DFT results

DFT-PBEsol run on monoclinic CoPSe (No. 14), biaxially strained by +2.4% in the (100) plane finished: volume = 15.0 Å³/atom
SevenNet-0 (machine-learned potential) run on Pb3In2O6 (I4/mmm) finished: volume = 16.7 Å³/atom
PET-OMAD-S (machine-learned potential) run on B20 SnRh finished: volume = 16.8 Å³/atom; vs experiment: volume = 16.92 Å³/atom (diffraction)
DFT-r2SCAN run on tetragonal TiSiP (No. 129), +1.5% [110] uniaxial strain finished: volume = 14.9 Å³/atom
DFT-HSE06 run on YZrNO2 (I212121), at 4 GPa finished: volume = 12.9 Å³/atom
DFT-HSE06 run on Mg5Ag6In (Immm) finished: volume = 18.6 Å³/atom
DFT-PBEsol run on permingeatite (Cu₃SbSe₄), +2% [001] uniaxial strain finished: volume = 22.2 Å³/atom; vs experiment: unstrained Cu3SbSe4 (I-42m): volume = 22.59 Å³/atom (diffraction)
rSCAN run on cubic SnO₂ (No. 227) finished: volume = 14.9 Å³/atom; vs experiment: SnO2 (P42/mnm): volume = 11.92 Å³/atom (diffraction)
DFT-HSE06 run on monoclinic Ni₂Pt₅Co₂Pd (No. 10) finished: volume = 14.2 Å³/atom
DFT (LDA) run on tetragonal GaIn₂Te₂S (No. 99), at p = 1 GPa finished: volume = 25.8 Å³/atom
DFT-PBEsol run on monoclinic Ga₂AgCuMn₄ (No. 6) finished: volume = 12.4 Å³/atom
r2SCAN+D3(BJ) run on monoclinic C₂₈H₂₂O₂S₄ (No. 14) finished: volume = 10.5 Å³/atom; vs experiment: volume = 10.96 Å³/atom (173 K, diffraction)
DFT-PBEsol run on PtCoAl (C2/m) finished: volume = 12.9 Å³/atom
r2SCAN-L run on rock-salt InP, biaxially strained by -1.5% in the (001) plane finished: volume = 20.4 Å³/atom; vs experiment: unstrained InP (F-43m): volume = 25.41 Å³/atom (diffraction)
DFT-PBEsol run on monoclinic MoAs₂ (No. 12), biaxially strained by +2.4% in the (001) plane finished: volume = 17.1 Å³/atom; vs experiment: unstrained MoAs2 (C2): volume = 16.77 Å³/atom (diffraction)
PET-OMat-S (machine-learned potential) run on trigonal Rh₃Mn₂Sb (No. 164), biaxially strained by -3% in the (0001) plane finished: volume = 14.7 Å³/atom